{"compound": "LaNiBN", "space_group": "P4/nmm", "system": "(100)-plane biaxial strain: +1.5%", "method": "GGA-PBE", "volume [Å³/atom]": 13.3, "lab value": "unstrained LaNiBN (P4/nmm): volume = 13.29 Å³/atom (diffraction)"}
{"compound": "body-centered cubic Na", "method": "TPSS", "volume [Å³/atom]": 37.9, "lab value": "volume = 37.71 Å³/atom (5 K, diffraction)"}
{"compound": "zincblende SiGe", "system": "under 4 GPa pressure", "method": "LDA", "unit-cell edge length a [Å]": 5.415, "D_calc [g/cm^3]": 4.213, "mean nearest-neighbour (NN) spacing [Å]": 2.345, "shortest distance between silicon and a neighbouring atom [Å]": 2.345}
{"compound": "Sn3Ge3N8", "space_group": "P-6", "method": "GGA-PBE", "remark": "doubtful: it includes the strain energy of another functional's geometry", "enthalpy of formation [eV per atom]": 0.32}
{"compound": "HFeSe2", "space_group": "Pnnm", "system": "+4.5% biaxial strain in the (100) plane", "method": "GGA-PBE", "net magnetic moment μ [Bohr magnetons per atom]": 0.24}
{"compound": "rocksalt BaTe", "method": "GGA-PBE", "remark": "without LO-TO splitting", "highest optical phonon frequency at Γ [cm⁻¹]": 89}
{"compound": "Rb3Mn2VO8", "space_group": "P-3m1", "method": "PBE+U", "enthalpy of formation [eV per atom]": -1.83}
{"compound": "CoNiO2", "space_group": "P2/m", "system": "(001)-plane biaxial strain: +1.2%", "method": "rigid-ion Morse (force field)", "remark": "doubtful: it relaxed to a cell whose proportions differ from the given one's by over 8%", "volume [Å³/atom]": 9.5}